DFT results

- SnBr2 (Pnma, No. 62), on the lattice of SnCl2: PBE0@PBE calculated lowest direct band-gap energy E_dir 4.031 eV
- Ba2ZrSnO6 (Fm-3m): B3LYP calculated lowest direct band-gap energy E_dir 6.248 eV; vs observed: BaZr0.5Sn0.5O3 (alloy, Pm-3m): band gap 4.2 eV (UV-vis diffuse reflectance at room temperature)
- LaCuOSe (P4/nmm, No. 129), -2.4% biaxial strain in the (001) plane, other dimensions held: GW (G0W0 from PBE) calculated lowest direct band-gap energy E_dir 2.663 eV; vs observed: unstrained LaCuOSe (P4/nmm): band gap 2.8 eV (direct)
- chalcopyrite CuAlS2, +2% uniaxial strain along [001], other dimensions held: PBE calculated lowest direct band-gap energy E_dir 1.508 eV; vs observed: unstrained CuAlS2 (I-42d): band gap 3.49 eV (300 K, optical)
- ordered Zr0.5Ti0.5O2 (P-4m2, No. 115): PBEsol calculated lowest direct band-gap energy E_dir 2.452 eV; vs observed: Zr0.5Ti0.5O2 (alloy, Pbcn): band gap 3.65 eV (diffuse reflectance at room temperature)
- InGaAlN3 (P3m1, No. 156), +3.6% uniaxial strain along [0001]: RPBE calculated lowest direct band-gap energy E_dir 0.262 eV
- TaNbO5 (Pmc2_1, No. 26): r2SCAN calculated lowest direct band-gap energy E_dir 3.137 eV
- Ge2Bi2Te5 (Cm, No. 8), -2% biaxial strain in the (100) plane: PBE calculated lowest direct band-gap energy E_dir 0.426 eV
- ordered Mg0.5Zn0.5Se (R-3m, No. 166), +1% uniaxial strain along [0001]: HSE06@PBE calculated lowest direct band-gap energy E_dir 1.442 eV
- rock-salt MgSe (Fm-3m): PBEsol calculated lowest direct band-gap energy E_dir 2.503 eV; vs observed: MgSe (zinc blende, F-43m): band gap 4.05 eV (300 K)
- Al4B4P5As3 (P3m1): r2SCAN (remark: doubtful: the gap is so narrow that the bands may be crossed or inverted) calculated lowest direct band-gap energy E_dir 0.083 eV
- SnGa4Se7 (Pc, No. 7): PBEsol+D3(BJ) calculated lowest direct band-gap energy E_dir 1.685 eV; vs observed: band gap 2.55 eV (monoclinic, single crystal)
- Ag2VNbO6 (Fm-3m, No. 225): LDA calculated lowest direct band-gap energy E_dir 0.326 eV
- Li2CO3 (P6_3/mmc, No. 194): PBE calculated lowest direct band-gap energy E_dir 3.982 eV; vs observed: Li2CO3 (C2/c): optical gap 7.5 eV (roughly, between 7.1 and 7.6 eV by the onset's assumed shape, at 295 K, by reflection electron energy loss spectroscopy)
- Li2TiWO6 (R3): HSE06 calculated lowest direct band-gap energy E_dir 4.248 eV
- HfPtSSe3, sheet: PBE calculated lowest direct band-gap energy E_dir 1.041 eV
- ScGe2SbTe5 (P3m1, No. 156), +3.6% uniaxial strain along [11-20]: r2SCAN0 (remark: doubtful: the step to a band edge, which was taken from another method's bands, may not hold here) calculated lowest direct band-gap energy E_dir 1.155 eV
- PbZn3Se2Te2 (Cm, No. 8): HSE06@PBE calculated lowest direct band-gap energy E_dir 2.032 eV
- SnGe2Si3N8 (Pm, No. 6), -2% uniaxial strain along [100]: HSE06@PBE calculated lowest direct band-gap energy E_dir 4.100 eV
- Y2InVO7 (Cm, No. 8): PBE calculated lowest direct band-gap energy E_dir 3.007 eV
- rutile GeO2 (P42/mnm), +1% biaxial strain in the (001) plane: HSE06 calculated lowest direct band-gap energy E_dir 3.081 eV; vs observed: unstrained GeO2 (rutile, P42/mnm): band gap 4.68 eV (10 K, optical absorption)
- SrZrO3 (P4/mbm, No. 127): HSE06@PBE calculated lowest direct band-gap energy E_dir 5.379 eV
- CdHgSSe (P3m1, No. 156): HSE06 calculated lowest direct band-gap energy E_dir 0.731 eV
- beta-quartz SiO2, at 6 GPa: HSEsol calculated lowest direct band-gap energy E_dir 7.488 eV; vs observed: SiO2 (P42/mnm) at ambient pressure: optical gap 8.75 eV (single crystal, 290 K, optical absorption threshold)